| compound | space group | experiment | functional | remark | result |
|---|---|---|---|---|---|
| caesium silver indium chloride double perovskite | - | highest zone-centre phonon 298 cm⁻¹ (powder, Raman spectroscopy) | r²SCAN | without LO-TO splitting | ω_max(Γ) 283 cm⁻¹ |
| monoclinic HfSe8TaZr2 | P2/m | - | optB88-vdW | - | mean atomic volume 25.0 Å3/atom |